| compound | symmetry | case | theory | remark | volume per atom [Å3/atom] | experimental value |
|---|---|---|---|---|---|---|
| ordered Mg0.25Cd0.25Zn0.5S | I-42m, #121 | - | r²SCAN+D3(BJ)-ATM | - | 21 | - |
| Rb2N2F | C2/m, #12 | - | optPBE-vdW | - | 22 | - |
| CaAg4Zn2 | I4/mmm, #139 | - | N12 | - | 18 | - |
| TaGa2Al3 | P-4m2, #115 | - | DFT (PBEsol) | - | 17 | - |
| ZnHfBi | P4/nmm, #129 | - | DFT (PBEsol) | - | 22 | - |
| Ti2Re | P-3m1 | - | OFR2 | - | 15 | - |
| alpha-lithium oxide | - | -3% biaxial strain in the (110) plane | WC | - | 8 | unstrained Li2O (Fm-3m): volume = 8.26 Å³/atom (diffraction) |
| magnesium telluride | R-3m, #166 | -2% uniaxial strain along [11-20] | r²SCAN+D4 | - | 33 | unstrained MgTe (P63mc): volume = 33.00 Å³/atom (diffraction) |
| RbNaZnS2 | C2/c | - | BEEF-vdW | - | 26 | - |
| potassium dichloroiodate | P63/mmc, #194 | - | PET-OMAD-S (machine-learned potential) | - | 41 | KICl2 (P21/c): volume = 33.47 Å³/atom (diffraction) |
| Y3Au2In | P4/mmm | -1% biaxial strain in the (100) plane | MS-B86bl | - | 24 | - |
| IrPdO4 | Cmmm, #65 | +2.25% biaxial strain in the (001) plane | DFT (PBEsol) | doubtful | 11 | - |
| RbScTe2 | P-3m1, #164 | - | DFT (r2SCAN) | - | 35 | - |
| Li2ThSnSe4 | P2/m, #10 | -1% biaxial strain in the (001) plane | PET-OMat-S+D3(BJ) (machine-learned potential) | - | 23 | - |
| Cu3Sn | Pm-3m, #221 | - | DFT (r2SCAN) | - | 14 | Cu3Sn (Cmcm): volume = 14.29 Å³/atom (293 K, diffraction) |
| InZnAs2 | P2/m, #10 | - | BEEF-vdW | - | 24 | - |
| Hf4SiC2S | P-6m2, #187 | - | DFT (r2SCAN) | - | 15 | - |
| Y6LuScO2 | Fm-3m | - | DFT (PBEsol) | - | 22 | - |
| Sc4Zr3TiIn4 | C2/m | - | DFT (PBEsol) | - | 21 | - |
| A15 Nb3Pt | - | - | vdW-DF-cx | - | 17 | volume = 17.13 Å³/atom (diffraction) |
| Pb4SnTe5 | R-3m, #166 | - | rev-vdW-DF2 | - | 35 | - |
| ScAuO2 | P63/mmc, #194 | - | PBEsol+U | - | 14 | - |
| rock-salt InN | Fm-3m | -1.5% uniaxial strain along [110] | PBEsol+D3 | - | 12 | unstrained InN (P63mc): volume = 15.39 Å³/atom (diffraction) |
| Rb2AgRhH6 | P-3m1, #164 | -1.5% biaxial strain in the (0001) plane | PET-MAD-S 1.6 (machine-learned potential) | - | 16 | - |
| GaAl2N3 | P63mc, #186 | at 4 GPa | DFT (r2SCAN) | - | 11 | - |
| Hf3N4 | C2/m | -1.5% biaxial strain in the (001) plane | DFT (PBEsol) | - | 13 | unstrained Hf3N4 (I-43d): volume = 10.75 Å³/atom (diffraction) |
| Ba2Cu2STeSe | Cm | -1% biaxial strain in the (001) plane | DFT (r2SCAN) | - | 26 | - |
| dicobalt silicide | P-62m, #189 | - | DFT (r2SCAN) | - | 11 | Co2Si (Pnma): volume = 10.89 Å³/atom (diffraction) |
| ordered Mg0.5Cd0.5S0.25Se0.75 | P3m1, #156 | +2% biaxial strain in the (11-20) plane | DFT-LDA | - | 26 | - |
| Na2SnCl5F | Cm | - | DFT (r2SCAN) | - | 24 | - |
| MgCuO2 | Cmme, #67 | +3% uniaxial strain along [010] | SevenNet-0 (machine-learned potential) | - | 10 | - |
| Sc2N | P63mc | +1.2% biaxial strain in the (11-20) plane | r²SCAN+D3(BJ)-ATM | - | 16 | - |